Computed values

Compound & Space group & System & experiment & Functional & Remark & Result \\
\hline
tetragonal C1 N2 Nb2 V1 & I4mm & - & - & PBEsol & - & formation energy from the elements -0.97 eV/atom \\
monoclinic C4 Ta3 W1 & C2/m & -1.5% biaxial strain in the (001) plane & - & PBE & - & d$_{max}$ from C to its first coordination shell 2.273 Å; ε$_{⊥}$ (normal to the (001) plane) 0.964 % \\
orthorhombic Al1 B2 Sb3 & Cmc2$_{1}$ & at 16 GPa & - & r2SCAN & - & a 3.642 Å; b-axis lattice constant 20.20 Å; c lattice constant 6.048 Å; mass density 6.180 g/cm^3; mean distance to the closest neighbouring atom 2.245 Å; mean first-shell distance ⟨R⟩ for the Sb site 2.208 Å \\
monoclinic ordered Ge$_{0.5}$Si$_{0.5}$O$_{2}$ & C2 & -4.5% uniaxial strain along [001], other dimensions held & - & PBE & - & strain energy 6.783 meV atom⁻¹; applied uniaxial stress (σ > 0 for tension) -2.919 GPa \\
orthorhombic Ge7 Pb1 & Pmm2 & - & - & PET-OMat-S (machine-learned potential) & - & lowest zone-center optical phonon frequency (negative if imaginary) 39.39 cm-1 \\
monoclinic Ba1 Hf2 O6 Pb1 & Cm & - & - & mBJ & - & conduction-band effective mass 0.87 m0 \\
orthorhombic Au2 Ba1 Ca1 Si2 & Pmm2 & -4.5% uniaxial strain along [001], other dimensions held & - & PBEsol & doubtful & strain energy 22.34 meV atom⁻¹ \\
orthorhombic Al1 Co1 Mo1 Ti1 & Pmmm & +3% biaxial strain in the (010) plane, other dimensions held & - & EAM (force field) & doubtful: it relaxed to a cell whose proportions differ from the given one's by over 8% & strain energy 22.86 meV atom⁻¹; average in-plane normal stress (+ tensile, − compressive) 7.291 GPa \\
hexagonal Ag1 N1 Zn1 & P6$_{3}$/mmc & - & - & PET-OMat-S (machine-learned potential) & - & formation energy from the elements 0.50 eV/atom \\
rhombohedral ordered NiGe$_{0.25}$Si$_{0.75}$ & R3 & -1.2% biaxial strain in the (0001) plane & - & PBEsol & - & DOS near E$_{F}$ (about ±0.2 eV) 0.369 states/eV per atom \\
Sr2RhO4 & I4/mmm & - & - & PBEsol & - & DOS near E$_{F}$ (about ±0.2 eV) 0.482 states/eV per atom; spin polarization near the Fermi level -28.27 %; maximum local spin moment 0.563 μB \\
rhombohedral antimony(III) telluride & R$\bar{3}$m & +1.5% uniaxial strain along [11-20] & unstrained Sb2Te3 (rhombohedral, R-3m): highest zone-centre phonon 165 cm⁻¹ (Raman spectroscopy) & LDA & without LO-TO splitting & highest optical phonon frequency at Γ 165 cm-1 \\